MACE-MPA-0 (machine-learned potential) run on TaNb3AsP3 (Pmm2), +1.5% uniaxial strain along [100] finished: atomic volume = 16.1 Å³/atom
PET-OMat-S (machine-learned potential) run on Ba3SrNb2O9 (P63/mmc), -1.5% uniaxial strain along [1-100] finished: atomic volume = 17.2 Å³/atom [expt.: unstrained Ba3SrNb2O9 (P63/mmc): volume = 16.33 Å³/atom (diffraction)]
DFT-r2SCAN run on ordered In0.5Ga0.5As0.5Sb0.5 (Pmm2) finished: atomic volume = 28.7 Å³/atom
PET-OMat-S (machine-learned potential) run on TaO2F (P42/mmc), +3% biaxial strain in the (001) plane finished: atomic volume = 16.3 Å³/atom
DFT-PBE run on Ba2OI2 (Cmmm) finished: atomic volume = 36.5 Å³/atom
DFT (LDA) run on CdZn5Te6 (P3m1) finished: atomic volume = 27.9 Å³/atom
SevenNet-0 (machine-learned potential) run on SnSi2O6 (C2), at 4 GPa finished: atomic volume = 13.4 Å³/atom
rigid-ion Morse (force field) run on ordered Zr0.25Ti0.75O2 (P-4m2), -2.4% biaxial strain in the (001) plane finished: atomic volume = 12.0 Å³/atom
PET-OMAD-S (machine-learned potential) run on Ag2Cu2Al (R3m), +1.6% biaxial strain in the (0001) plane finished: atomic volume = 14.7 Å³/atom
MACE-MPA-0 (machine-learned potential) run on Mn2CoCuGe2 (P-6m2) finished: atomic volume = 13.2 Å³/atom
PET-OMat-S (machine-learned potential) run on Ti2Te3 (P-31c) finished: atomic volume = 25.6 Å³/atom
PET-OMAD-S (machine-learned potential) run on La2Ti2O7 pyrochlore, +3% uniaxial strain along [110] finished: atomic volume = 12.9 Å³/atom [expt.: unstrained La2Ti2O7 (P21): volume = 12.65 Å³/atom (diffraction)]